Simulation summary

We ran r²SCAN+rVV10 on CdIn4As4Se in R3m and found that its volume is 28.2 Å³ per atom.
We ran r²SCANh on Cu23HgAs7PoS32 in Cm and found that its volume is 18.6 Å³ per atom.
We ran r2SCAN on NaPd3Ge2 in Imma and found that its volume is 17.6 Å³ per atom.
When TiGe2F8 in P21/c is calculated with r²SCAN+rVV10, the volume is 13.3 Å³ per atom.
When Na8TiAs4 in Fd-3m is calculated with r2SCAN, the volume is 24.8 Å³ per atom.
We ran r²SCAN+rVV10 on SbO(AsO4) in C2/c and found that its volume is 13.2 Å³ per atom. As measured, SbO(AsO4) (P212121) has a volume of 14.04 Å³/atom (diffraction).
We ran r2SCAN on NaAl3Si2F18 in P-3m1 and found that its volume is 14.4 Å³ per atom.
We ran r2SCAN on Fe2Co2GaBi in P-6 and found that its volume is 15.9 Å³ per atom.
When Sc2B3C in P6/mmm is calculated with r2SCAN, the volume is 9.5 Å³ per atom.
We ran LDA on TaSiAs in P4/nmm and found that its volume is 15.5 Å³ per atom. In experiments on TaSiAs (P4/nmm), the volume is 16.03 Å³/atom (diffraction).
We ran r2SCAN on LaPtIn2 in Cmcm and found that its volume is 23.8 Å³ per atom.
When NaSc2Ti4Nb4N11 in P-3m1 is calculated with r2SCAN, the volume is 10.5 Å³ per atom.
When Ni6RhZn3Ga2 in P1 is calculated with r2SCAN, the volume is 11.8 Å³ per atom.
We ran r2SCAN on WIr2 in Pbcm and found that its volume is 14.7 Å³ per atom.
We ran r2SCAN on Hf4Ta4GeSi8As3SeS3 in P4mm and found that its volume is 16.5 Å³ per atom.
When ZrTaCo4 in F-43m is calculated with r2SCAN, the volume is 13.4 Å³ per atom.